{"compound": "Ba2RuTaO6", "space_group": "P4/mmm", "method": "SevenNet-0 (machine-learned potential)", "cell volume per atom [A^3/atom]": 14}
{"compound": "ZrSeTe", "space_group": "R3m", "method": "optB88-vdW", "cell volume per atom [A^3/atom]": 29}
{"compound": "LaLuIn2O6", "space_group": "I-42m", "method": "SevenNet-l3i5 (machine-learned potential)", "cell volume per atom [A^3/atom]": 14}
{"compound": "Pt2Au", "space_group": "P-3m1", "method": "EAM (force field)", "cell volume per atom [A^3/atom]": 16}
{"compound": "AlB5P6", "space_group": "Cm", "system": "-0.8% uniaxial strain along [100]", "method": "PBE", "cell volume per atom [A^3/atom]": 13}
{"compound": "sarcopside-type Ni3P2O8", "system": "at 6 GPa", "method": "SevenNet-l3i5 (machine-learned potential)", "cell volume per atom [A^3/atom]": 10, "lab value": "Ni3P2O8 (P21/c) at ambient pressure: volume 10.65 Å³/atom (diffraction)"}
{"compound": "SnWO5", "space_group": "Pmm2", "system": "at 12 GPa", "method": "MACE-MPA-0 (machine-learned potential)", "cell volume per atom [A^3/atom]": 14}
{"compound": "SrPbZr2O6", "space_group": "P4/mmm", "method": "r2SCAN", "cell volume per atom [A^3/atom]": 14}
{"compound": "ScGeSe2I", "space_group": "I-4m2", "method": "RPBE+SOC", "cell volume per atom [A^3/atom]": 32}
{"compound": "Cu2NiSn", "space_group": "Pmmn", "system": "+4.5% biaxial strain in the (001) plane", "method": "PET-MAD-S 1.6 (machine-learned potential)", "cell volume per atom [A^3/atom]": 14, "lab value": "unstrained Cu2NiSn (Fm-3m): volume 13.26 Å³/atom (diffraction)"}
{"compound": "NiCu2Zn", "space_group": "P4/mmm", "method": "MACE-MPA-0 (machine-learned potential)", "cell volume per atom [A^3/atom]": 12, "lab value": "volume 12.01 Å³/atom (diffraction)"}
{"compound": "TiTa", "space_group": "Cmmm", "method": "PBE", "cell volume per atom [A^3/atom]": 18}